Calculated properties

| Formula | Symmetry | Case | Functional | Remark | Result | experimental value |
|---|---|---|---|---|---|---|
| CrCoO4 | - | isolated sheet | DFT (PBEsol) | - | density of states within about 0.2 eV of the Fermi energy 0.589 states/eV per atom; spin polarization near the Fermi level 95.44 % | - |
| orthorhombic MnS2 | Pnnm, No. 58 | - | DFT (PBEsol) | - | largest single-site spin moment (m_max) 1.058 μ_B | MnS2 (pyrite, Pa-3): ordered moment = 5 μB (for Mn) |
| TiAlP2 | P-4m2 | - | BLYP | doubtful: it includes the strain energy of another functional's geometry | E_f -0.66 eV per atom | - |
| CaF2 | Fm-3m | -1% uniaxial strain along [001] | GW (G0W0@PBE) | - | theoretical bandgap 10.39 eV | unstrained CaF2 (Fm-3m): band gap = 12.1 eV (bulk) |
| clinoenstatite-type MgGeO3 | - | - | DFT-LDA | - | V/N 10.7 Å^3/atom | volume = 10.88 Å³/atom (293 K, diffraction) |
| α-B6O | - | under uniaxial strain of -3% in the [0001] direction | DFT (PBEsol) | - | ΔE vs. the undeformed cell 9.869 meV/atom; σ (uniaxial, tension positive) -14.39 GPa | - |
| 1T'-TaTe2 | C2/m, No. 12 | -1.5% (001) biaxial strain | rev-vdW-DF2 | - | density of states within about 0.2 eV of the Fermi energy 0.352 states/eV per atom; ΔE vs. the undeformed cell 4.219 meV/atom; ⟨σ∥⟩ (tension positive) -1.788 GPa | - |
| monoclinic Mo2W2S3Se5 | Pm, No. 6 | - | HSE06@PBE | - | theoretical direct gap Eg,dir 1.578 eV | - |